First-principles data

Neutral V_Li in intermetallic LiHg2Bi (space group Fm-3m, no. 225) (32-atom supercell, elemental reference states) was studied in PET-MAD-S 1.6 (machine-learned potential), where its defect formation energy equals 0.84 eV.

Ag2NiSn (space group P4/nmm) was studied in DFT (r2SCAN), where its lattice constant a equals 4.238 Å, its lattice constant c equals 7.404 Å, its density equals 9.818 g/cm³, its mean distance to the nearest neighbour equals 2.712 Å and its shortest distance between two atoms equals 2.609 Å.

the (001) ordered Hf0.5Ti0.5O2 surface (space group C2/m, no. 12) (d_slab = 19.4 Å) was studied in DFT (PBEsol), where its surface energy equals 0.61 J/m2.

the (11-20) ordered Cd0.5Zn0.5Se0.5Te0.5 surface (space group R3m, no. 160) (d_slab = 10.9 Å) was studied in revPBE+D3, where its theoretical band gap equals 1.57 eV.

Within SevenNet-0 (machine-learned potential), a neutral Te-on-Sb antisite (site 2 of 2) in a sheet of GeSb2Te4 (28-atom cell, from the pure elements) is found to have a defect formation energy of 0.42 eV.

Neutral V_Li in LiNbF6 (lithium hexafluoroniobate) (space group R-3, no. 148) (32-atom supercell, elemental reference states) was studied in SevenNet-l3i5 (machine-learned potential) (remark: doubtful), where its defect formation energy equals 6.88 eV.

ordered LiAgCl1.5Br0.5 (space group R3m, no. 160) was studied in DFT (PBEsol), where its elastic constant C13 equals 34.44 GPa, its elastic constant C33 equals 60.34 GPa, its elastic constant C44 equals 11.07 GPa, its Poisson's ratio (Hill average) equals 0.373, its longitudinal speed of sound in a polycrystal equals 3.521 km/s and its transverse speed of sound in a polycrystal equals 1.585 km/s.

Within DFT (PBEsol), ordered Cd2Sn0.5Si0.5O4 (space group C2/m, no. 12) is found to have an energy of formation of -1.53 eV/atom.

A (100) film of TiSi (titanium monosilicide) (≈7 Å thick, Ti → Ta substitution at the outermost Ti sites) was studied in DFT (PBE), where its mean distance to the nearest neighbour equals 2.644 Å, its height between the outermost atoms equals 5.665 Å and its distance from a replaced site to the nearest atom of the rest of the film equals 2.608 Å.

In experiments on In0.5Ga0.5N (alloy, wurtzite, P63mc), the band gap is 1.75 eV (film, 295 K, optical absorption). The (11-20) surface of InGaN2 (space group R3m) (6.8 Å film) was studied in HSE06@PBE, where its theoretical band gap equals 1.67 eV.

Within DFT (PBEsol), neutral V_Ni in CrB-type nickel monoboride (24 atoms per supercell) is found to have a mean outward shift of the defect site's first shell of neighbours of -0.009 Å and a largest shift of a host atom of 0.085 Å.

Within DFT (r2SCAN), BaPbZrNbO6 (space group I4/mmm, no. 139) is found to have a density of states within about 0.4 eV of the Fermi level of 0.268 states/eV per atom.

Pd_Pt in Ti2PtNiSi2 (titanium platinum nickel silicide) (space group Pmn2_1, no. 31) (substitution level 1/4) was studied in DFT (PBEsol) (remark: doubtful: the average over energy may be far from the value at the Fermi level itself, and can even change the other way), where its density of states within about 0.4 eV of the Fermi level equals 0.481 states/eV per atom.

The (100) surface of LiMnAs (space group P4/nmm) (7.6 Å film) was studied in DFT (PBEsol) (remark: not the ground state), where its surface energy equals 0.88 J/m2.

Within DFT (PBEsol), neutral Ta_Si (site 3 of 4) in TiTaSi4 (titanium tantalum silicide) (space group Amm2, no. 38) (30-atom supercell, elemental reference states) is found to have a defect formation energy of 1.46 eV.

Within PET-OMat-S (machine-learned potential), neutral V_Mn in MnS (manganese sulfide) (space group R-3m, no. 166) (manganese-rich, 28 atoms/cell) is found to have a defect formation energy of -0.01 eV.

The (100) surface of TiW (space group Cmmm) (7.9 Å film) was studied in DFT (r2SCAN), where its mean distance to the nearest neighbour equals 2.644 Å, its distance between the film's outermost nuclei equals 6.226 Å and its shortest distance between two atoms equals 2.587 Å.

Within PBE+D3, the (110) LiSi2N3 surface (space group Cmc2_1, no. 36) (d_slab = 9.1 Å) is found to have an ionization energy of 5.49 eV.

Within LAK, the (100) perovskite calcium manganite surface (space group Pnma, no. 62) (d_slab = 5.3 Å) (remark: not the ground state; doubtful: it includes the strain energy of another functional's geometry) is found to have a surface energy of 1.24 J/m2.

Within DFT (PBEsol), Pb_Ga (next to 3 P and 1 Sb) in ordered GaP0.5Sb0.5 (space group P3m1, no. 156) (substitution level 1/18) is found to have a substitution energy of 1.18 eV.

BaTe2O6 (space group P2_1/m, no. 11) was studied in hybrid DFT (HSE06), where its theoretical widest gap near the Fermi level equals 3.330 eV and its theoretical gap between filled and empty levels equals 3.330 eV.

In3As2Sb (space group F222, no. 22) was studied in DFT (PBEsol), where its volume equals 30.3 Å³/atom.

The (001) surface of rock-salt InN (space group Fm-3m) (14.1 Å film) was studied in PBE+SOC, where its density of states within about 0.2 eV of the Fermi level equals 0.081 states/eV per atom.

Within DFT (PBEsol), the (11-20) ordered AlP0.5As0.5 surface (space group P3m1, no. 156) (d_slab = 7.9 Å) is found to have an ionization energy of 5.69 eV.

Hf3WO8 (hafnium tungsten oxide) (space group P-4m2, no. 115) was studied in DFT (LDA), where its density of states within about 0.4 eV of the Fermi level equals 0.313 states/eV per atom.

A sheet of MoSeTe (space group P-3m1) (3 layers) was studied in HSE06@PBE, where its theoretical smallest direct gap equals 1.852 eV.

Within DFT (PBE), ordered Hg0.5Zn0.5Te (space group P-4m2, no. 115) is found to have a volume of 32.8 Å³/atom.

the (11-20) Hg2PBr surface (space group R3m, no. 160) (d_slab = 4.3 Å) was studied in revPBE, where its electron affinity equals 3.13 eV.

intermetallic PtAu3Bi2Sn2 (space group P3m1, no. 156) was studied in DFT (PBE), where its density of states within about 0.4 eV of the Fermi level equals 0.421 states/eV per atom.

A sheet of Ge2SeS was studied in DFT (PBEsol), where its ionization energy equals 4.82 eV.

Within DFT (PBE), the (110) ordered Mg0.5Zn0.5Te surface (space group Pmc2_1, no. 26) (d_slab = 7.8 Å) is found to have a surface energy of 0.23 J/m2.

Within DFT (r2SCAN), a (111) film of Ir (about 11 Å thick, with Pd for the outermost Ir) is found to have a density of states within about 0.2 eV of the Fermi level of 0.928 states/eV per atom.